DFT results

- CdHgSTe in Cm, No. 8: PET-OMat-S (machine-learned potential) atomic volume 31.6 Å³ per atom
- BaSrSnTiO6 in F-43m: rigid-ion Morse (force field) atomic volume 13.1 Å³ per atom
- NbS8SnTi2 in P-1, No. 2: PBE+D3(BJ) atomic volume 19.6 Å³ per atom
- Cl2NiO8 in R-3, No. 148: rev-vdW-DF2 atomic volume 12.6 Å³ per atom
- quartz (O2Si) in P3_221, No. 154: r2SCAN meta-GGA atomic volume 12.6 Å³ per atom; vs expt.: volume = 12.62 Å³/atom (diffraction)
- Ti3Co3GeSi2 in P-62m: GGA-PBEsol atomic volume 12.8 Å³ per atom
- CoNiSi4 in P4/mmm, No. 123: GGA-PBEsol atomic volume 12.6 Å³ per atom
- PbSSeSn in R3m, No. 160: MACE-MPA-0 (machine-learned potential) atomic volume 27.6 Å³ per atom
- CdNi2O4 in Fd-3m, No. 227: GGA-PBEsol atomic volume 10.7 Å³ per atom
- Ba2CaO12SrTi4 in I4/mmm, No. 139: GGA-PBE atomic volume 12.6 Å³ per atom
- ordered Hf0.5Ti0.5S2 in Pc, No. 7: GGA-PBE atomic volume 18.7 Å³ per atom
- Al4GaIn3N8 in P1, No. 1: GGA-PBE atomic volume 12.7 Å³ per atom
- Cl4Zr in P2/c, No. 13: PBE+D3(BJ) atomic volume 27.2 Å³ per atom; vs expt.: volume = 27.82 Å³/atom (diffraction)
- ClRe3Se4 in P-1, No. 2: PBE+D3(BJ) atomic volume 21.8 Å³ per atom
- AlGa2N3 in Cmc21: GGA-PBE atomic volume 11.4 Å³ per atom
- BiSSbTe2 in R3m, No. 160: PBE+D3(BJ) atomic volume 29.3 Å³ per atom
- HfN2OSi in Cc, No. 9: MACE-MPA-0 (machine-learned potential) atomic volume 15.2 Å³ per atom
- Sb2Te3 in R-3m, No. 166: PET-OMat-S+D3(BJ) (machine-learned potential) atomic volume 31.9 Å³ per atom; vs expt.: volume = 31.97 Å³/atom (302 K, diffraction)
- B2 CoFe in Pm-3m, No. 221: GGA-PBEsol atomic volume 11.0 Å³ per atom; vs expt.: volume = 11.66 Å³/atom (diffraction)
- CSi7 in R3, No. 146: r2SCAN meta-GGA atomic volume 15.9 Å³ per atom
- MoN4Nb2Ti in P-6m2, No. 187: PET-MAD-S 1.6 (machine-learned potential) atomic volume 10.4 Å³ per atom
- CdZnSeTe in P3m1: GGA-PBE atomic volume 29.7 Å³ per atom
- C3Ge5 in P-43m, No. 215: GFN1-xTB (tight binding) atomic volume 15.3 Å³ per atom
- In2NP in Pmc21: SevenNet-l3i5 (machine-learned potential) atomic volume 20.5 Å³ per atom